Calculated properties

| compound | symmetry | system | functional | computed smallest direct gap [eV] | experimental value |
|---|---|---|---|---|---|
| monoclinic hafnium trisulphide (HfS3) | #11 | -3% uniaxial strain along [010] | DD-PBE0 | 1.665 | HfS3 (monoclinic ZrSe3-type, P21/m): smallest direct gap = 2.3 eV (nanostructure, UV-vis-NIR absorption) |